According to r²SCAN, Ga replacing Ni (next to 4 Ni, 4 Pd and 4 Pt) in FePtPd2Ni4 in Pmmm (1 out of 16) has a density of states within about 0.4 eV of the Fermi level of 0.839 states/eV per atom, a spin polarisation near the Fermi level of -64.17 % and a largest spin moment on one atom of 3.312 μB.
According to r²SCAN, Hg substituting for Al (site 4 of 6) in GaAl6P6Sb in Cm (1 in 18) has a substitution energy of 1.2 eV.
According to HSE06, the neutral H interstitial in Sr3Bi2 in R-3c (30 atoms per supercell) has a theoretical gap between filled and empty levels of 0.506 eV, a net spin moment of the cell of 1 μB and a largest spin moment on one atom of 0.321 μB.
At the HSE06 level, Sn replacing As in Pd2AsTe in P2_1/c (1 out of 8) (remark: doubtful: it includes the strain energy of another functional's geometry) shows a substitution energy of -0.5 eV.
According to LDA, Te replacing S (site 1 of 2) in SnS in P4/m (1 out of 16) has a substitution energy of 0.7 eV.
According to r2SCAN+SOC, the (110) surface of MgPt2Al in P4/mmm (slab thickness = 6.1 Å) (remark: doubtful: it includes the strain energy of another functional's geometry) has a surface energy of 1.6 J/m².
At the LDA level, Cd replacing Hg (site 2 of 3) in ordered Hg0.6Zn0.4Se in Cm (1 out of 9) shows a theoretical gap between filled and empty levels of 0.065 eV.
According to PBEsol, the (10-11) surface of Ti2Au2C in R-3m (slab thickness = 10.5 Å) has a density of states within about 0.2 eV of the Fermi level of 0.549 states/eV per atom.
According to HSE06, a neutral vacancy on the N sublattice in Ca2IrCuN in P4/mmm (30-atom cell, chemical potentials of the pure elements) (remark: doubtful: it includes the strain energy of another functional's geometry) has a formation energy of 2.8 eV.
According to GAM, a neutral Hf-on-Zr antisite (next to 4 C and 2 N) in HfZrCN in I-4m2 (32-atom cell) has a density of states within about 0.4 eV of the Fermi level of 0.240 states/eV per atom.
At the HSEsol level, the (10-10) surface of Ti3Pd3Ge2Si in P-62m (slab thickness = 5.7 Å) shows a work function of 3.7 eV.
At the HSE06 level, the (001) surface of K2IrBr6 in C2/m (slab thickness = 11.9 Å) shows a magnetic moment of 0.1 μB per atom.
According to PBEsol+DMFT, Ti3Rh in Cmcm has a largest lasting moment of a d shell in the paramagnet of 0.183 μB, a largest instantaneous moment of a d shell of 1.680 μB and a mass enhancement of the quasiparticles of 1.200.
At the HSE06 level, Se replacing As in ordered AlP0.25As0.25Sb0.5 in Pmm2 (1 out of 4) shows a theoretical widest gap near the Fermi level of 1.143 eV and a theoretical gap between filled and empty levels of 0.000 eV.
According to PBEsol, Ta4W5 in I4/mmm has a lowest optical phonon at the zone centre (negative if imaginary) of 110.8 cm⁻¹.
According to HSE06, Ge replacing Ga (4-fold site) in CaCoGa4 in Cmcm (12.5% Ge doping) has a density of states within about 0.4 eV of the Fermi level of 0.331 states/eV per atom.
According to MACE-MPA-0 (machine-learned potential), Rb substituting for Sr in Sr2ZrTiO6 in C2/m (1 in 6) has a substitution energy of 4.0 eV.
According to WC, a neutral In-on-P antisite (site 2 of 3) in In2PAs in Pmm2 (32-atom cell) (remark: doubtful: the moment doesn't fit the electron count, so bands are partly filled on this k-mesh) has a net spin moment of the cell of 1.536 μB and a largest spin moment on one atom of 0.373 μB.
According to PBEsol, SrSiAs2 in I-42d has an electron effective mass of 0.37 electron masses.
At the OFR2 level, TeO2 in Fdd2 (remark: doubtful: it includes the strain energy of another functional's geometry) shows a formation energy of -1.0 eV per atom. In the lab, TeO2 (P43212) shows a formation enthalpy of -322.7 kJ/mol, or -1.115 eV/atom (298.15 K).
At the r2SCAN+rVV10 level, Sc4Ir3Ni in I4/mmm shows a density of states within about 0.4 eV of the Fermi level of 0.407 states/eV per atom.
According to HSE12s, a sheet of Pt2Se3Te in Pm (1 layer) (remark: doubtful: this k-mesh is coarse for a metal) has an electron affinity of 4.0 eV.
At the HSE06 level, the (001) surface of Tl2RuCl2Br4 in C2/m (slab thickness = 11.7 Å) shows a theoretical band gap of 1.2 eV.
According to r²SCAN, a neutral vacancy on the Al sublattice (site 3 of 3) in ordered CuGa0.5Al1.5 in P-4m2 (48 atoms per supercell) has a density of states within about 0.4 eV of the Fermi level of 0.322 states/eV per atom.
At the PBEsol level, the (100) surface of Mg5In2Ga in I4/mmm (slab thickness = 8.9 Å) (remark: doubtful) shows a density of states within about 0.2 eV of the Fermi level of 0.435 states/eV per atom.
According to PBEsol, Fe2Co3Al in P2/m has a density of states within about 0.4 eV of the Fermi level of 0.686 states/eV per atom, a spin polarisation near the Fermi level of -40.34 % and a largest spin moment on one atom of 2.704 μB.
According to PBEsol, ordered Ir4Mg2.5Cd0.5Si in Amm2 has a volume of 14 Å³ per atom.
According to HSE06, Mn replacing Ti in TiRu3RhAl3 in P4mm (1 out of 4) has a density of states within about 0.4 eV of the Fermi level of 0.397 states/eV per atom, a spin polarisation near the Fermi level of 9.21 %, a net spin moment of the cell of 4.713 μB and a largest spin moment on one atom of 4.167 μB.
At the r2SCANh level, S replacing O (site 1 of 2) in Sc2CoSnO6 in R3 (1 out of 24) (remark: doubtful: the cell isn't fully relaxed) shows a theoretical widest gap near the Fermi level of 3.527 eV, a theoretical gap between filled and empty levels of 3.527 eV, a net spin moment of the cell of 12 μB and a largest spin moment on one atom of 2.682 μB.
At the LDA level, rorisite (CaFCl) (+1.2% biaxial strain in the (001) plane) shows a theoretical widest gap near the Fermi level of 5.393 eV and a theoretical gap between filled and empty levels of 5.393 eV.
According to PBEsol, Heusler HfNi2Sn has a density of states within about 0.2 eV of the Fermi level of 0.527 states/eV per atom and a mean Fermi velocity of 3.990 10⁵ m/s.
At the PBEsol level, a neutral K-on-Rb antisite (next to 4 Bi, 1 Cs, 3 K and 3 Rb) in CsRb3K2Bi2 in P3m1 (32-atom cell) shows a density of states within about 0.4 eV of the Fermi level of 0.808 states/eV per atom.